Calculated properties

| Crystal | Symmetry | Theory | Mean linear thermal expansion at 300 K by r2SCAN [10⁻⁶/K] | Mean linear thermal expansion from 300 to 1000 K by r2SCAN [10⁻⁶/K] | Mean Grüneisen parameter at 300 K by r2SCAN | Thermal pressure coefficient at 300 K by r2SCAN [MPa/K] | measured |
|---|---|---|---|---|---|---|---|
| B2 Mg2 Rh5 V1 | P4/mbm, tetragonal | r2SCAN, quasi-harmonic to first order | 9.0 | 10.0 | 1.88 | 5.36 | - |
| magnesiochromite (MgCr2O4) | - | r2SCAN, quasi-harmonic to first order | 4.6 | 6.4 | 0.90 | 2.55 | linear thermal expansion coefficient = 5.5 10⁻⁶/K (295 K, compiled room-temperature measurements) |